Computed values

Formula, Symmetry, Case, Functional, Remark, Result, experimental value
Hf2ZrC2, R-3m, -, WC, -, "near-Fermi-level density of states (DOS, window half-width ≈ 0.2 eV) 0.449 states/eV per atom", -
HfRu4Zn2Ge, P4/mmm, -, DFT-PBEsol, -, bulk modulus K 220 GPa, -
CdZn4S5, R3m, -, TASK, -, calculated minimum direct band gap 3.208 eV, "CdZn4S5 (alloy, F-43m): band gap = 3.25 eV (film, 190 nm, optical absorption)"
WRh2Al3, P4/mmm, -, DFT (LDA), doubtful: it includes the strain energy of another functional's geometry, formation energy -0.64 eV/atom, -
NbSi5C6, P3m1, -, rSCAN, doubtful: it includes the strain energy of another functional's geometry, formation energy -0.18 eV/atom, -
YTiSe, P4/nmm, -, DFT (LDA), doubtful: it includes the strain energy of another functional's geometry, formation energy -1.03 eV/atom, -
In3AlAs2Sb2, Pmm2, +2% [010] uniaxial strain, DFT (r2SCAN), -, calculated minimum direct band gap 0.168 eV, -
ScInN2, P3m1, -, DFT (r2SCAN), doubtful, directionally averaged hole effective mass (harmonic mean) 0.572 m_e, -